Calculated properties

Sr2CoO3Cl in P4/nmm / PBE / atomic volume 16.1 Å3/atom; vs experimental value: volume = 15.22 Å³/atom (diffraction)
hexagonal B14W3Zr2 in P-6m2, No. 187 / r2SCAN / net magnetization 0.00 μB/atom
orthorhombic CdRbSb2Zn in Cmme, No. 67 / r²SCAN+rVV10 / net magnetization 0.00 μB/atom
monoclinic LiS2Y in Cm, No. 8 / r2SCAN / atomic volume 20.7 Å3/atom
monoclinic CIY in C2/m, No. 12 / r²SCAN+rVV10 / atomic volume 24.5 Å3/atom; vs experimental value: volume = 24.03 Å³/atom (diffraction)
monoclinic MgO12Rb2Sb4 in C2/m, No. 12 / r²SCAN+rVV10 / enthalpy of formation -1.86 eV/atom
NaSc2TaC2 in P63/mmc / r2SCAN / B0 72 GPa
tetragonal NbO4Rh in I4_1md, No. 109, start: r²SCAN / G₀W₀@r²SCAN / lowest direct r2SCAN+G0W0 bandgap 1.98 eV / minimum direct gap minus fundamental gap from G0W0 on top of r2SCAN 0.01 eV
Zn2P2Se6 in R-3 / DD-RSH-CAM with spin-orbit coupling / calculated VBM–CBM gap 2.59 eV
tetragonal Fe2O6Sb in P-42_1m, No. 113, double counting: following, kelvin: 600 / PBEsol+DMFT at 600 K, paramagnetic / paramagnetic DMFT band gap 0.9 eV / largest long-lived local moment along one axis in paramagnetic DMFT 4.7 Bohr magnetons / largest equal-time local moment ⟨m_z²⟩^(1/2) from dynamical mean-field theory (DMFT) 4.70 Bohr magnetons
trigonal BiCsF4 in P-3m1, No. 164 / HSE06 / enthalpy of formation -2.58 eV/atom
CrTaOCl5 in P1 / r²SCAN+U / net magnetization 0.00 μB/atom